Computed values

TiSiC2 [P63mc] (-1.5% biaxial strain in the (0001) plane) was studied in DFT-PBEsol, where its average volume per atom equals 11 Å3/atom.
Within DFT (LDA), Ga4P3N [P-43m] is found to have an average volume per atom of 17 Å3/atom.
NaBiZr2O6 [P4mm] was studied in MACE-MPA-0+D3(BJ) (machine-learned potential), where its average volume per atom equals 15 Å3/atom.
ordered GeZr0.5Ti0.5O3 [R3m] was studied in DFT-PBEsol, where its average volume per atom equals 13 Å3/atom.
Within DFT-PBE, hexagonal NiS is found to have an average volume per atom of 13 Å3/atom. As measured, it has a volume of 13.71 Å³/atom (300 K, diffraction).
NiFe [Cm] (under biaxial strain of -1% in the (001) plane) was studied in MEAM (force field), where its average volume per atom equals 11 Å3/atom. Experimentally, unstrained NiFe (P4/mmm) has a volume of 11.49 Å³/atom (diffraction).
Within rVV10, Ge2Ga2Te5 [P-3m1] is found to have an average volume per atom of 29 Å3/atom.
AlSbFe2O6 [R3] was studied in PET-OMat-S (machine-learned potential), where its average volume per atom equals 11 Å3/atom.
B2 ScPt was studied in DFT-PBE, where its average volume per atom equals 18 Å3/atom. In experiments on ScPt (Pm-3m), the volume is 17.45 Å³/atom (diffraction).
Within EAM (force field), CoFe3 [P4/mmm] (+0.75% biaxial strain in the (001) plane) is found to have an average volume per atom of 12 Å3/atom.
Within PET-OMat-S (machine-learned potential), CsCrP2Se7 [C2] (at 0.5 GPa) is found to have an average volume per atom of 30 Å3/atom.
Within GFN1-xTB (tight binding), rock-salt GaN [Fm-3m] (at 10 GPa) is found to have an average volume per atom of 10 Å3/atom. As measured, GaN (P63mc) at ambient pressure has a volume of 11.52 Å³/atom (diffraction).